- As₄CdGe₂Mg (I-4), interstitial cobalt (Coᵢ): r2SCAN+rVV10, against HSE06's band edges donor depth below Ec 0.36 eV, ionisation energy of the defect's deepest level with respect to the closer band edge 0.36 eV
- Ta3W (Immm), interstitial Cl: DFT (r2SCAN) lattice volume expansion due to a single chlorine interstitial 17.1 Å^3, change in total magnetic moment of the cell on adding one Cl atom 0.00 μB
- Dy2O2(CN2) (P-3m1): r2SCAN+rVV10 enthalpy of formation -2.5 eV atom⁻¹
- ordered InSb₀.₇₅As₀.₂₅ (P-43m): r2SCAN+rVV10 magnetic moment 0.0 μB per atom
- LiSc16Co24Ir7 (C2/m), (20-1) surface: DFT (r2SCAN) γ_surf 1.9 J/m^2
- B₂C₆Ca (Amm2): DFT (r2SCAN) (remark: or more) energy separation between the highest and second-highest valence bands at the VBM k-point 3.00 eV
- CuSrTe₃Y (Cmcm): r2SCAN+rVV10 shear elastic modulus 13 GPa, elastic modulus (E) 35 GPa
- ordered ZnTe₀.₂₅Se₀.₇₅ (R3m): an optimally tuned hybrid (PBE-based) optimally tuned short-range exact-exchange fraction 35.8 %, Wannier spread Ω of the orbital used for tuning 3.51 Å²
- Fe5GaAl4 (Pmmm): DFT (r2SCAN) enthalpy of formation -0.2 eV atom⁻¹
- CdCu₂S₂SiTe₂ (C2): hybrid DFT (HSE06) magnetic moment 0.0 μB per atom
- Ti8Sb (R-3): DFT (r2SCAN) shear elastic modulus 51 GPa, elastic modulus (E) 132 GPa
- La₈LuO₂₄Sc₇ (P-1): hybrid DFT (HSE06) V/N 13 Å3/atom
- GaGeMn₂Ru₄ (R-3m): DFT (r2SCAN) mass per unit volume 10.28 g/cm3, energy relative to competing phases -11 meV/atom, atomization energy per atom 5.15 eV atom⁻¹, electronic density of states at the Fermi level N(EF) 0.53 per eV per atom
- As₃Ti₅ (Pnma): r2SCAN+rVV10 bulk modulus B 148 GPa
- Ca3Al2Ge3 (Pnma): DFT (r2SCAN) enthalpy of formation -0.6 eV atom⁻¹
- RhYZn (Pnma): DFT (r2SCAN) enthalpy of formation -0.8 eV atom⁻¹
- (010)-oriented distorted perovskite HfS₃Sr surface: DFT (r2SCAN) γ_surf 0.7 J/m^2
- TiMn2Al5 (I4/mmm): DFT (r2SCAN) mean energy for a set of vacant lattice sites 1.59 eV
- RuZn4 (I4/m): DFT (r2SCAN) bulk modulus B 136 GPa
- TiO2-II (Pbcn): hybrid DFT (HSE06) computed band gap 4.2 eV [lab value: TiO2 (Pbcn): optical gap = 3.18 eV (nanostructure, roughly, taken as an indirect gap, at an unstated temperature, by EELS and diffuse reflectance, on a nanocrystalline powder)]
- AsCaFMgO₄ (C2/c): DFT (r2SCAN) V/N 12 Å3/atom [lab value: volume = 12.11 Å³/atom (diffraction)]
- Ba6Y2Al4O15 (P2/c): DFT (r2SCAN) V/N 16 Å3/atom
- HfW₃₁ (Fm-3m): DFT (r2SCAN) computed band gap 0.0 eV
- Ba₃Ga₄O₉ (P-1): hybrid DFT (HSE06) V/N 17 Å3/atom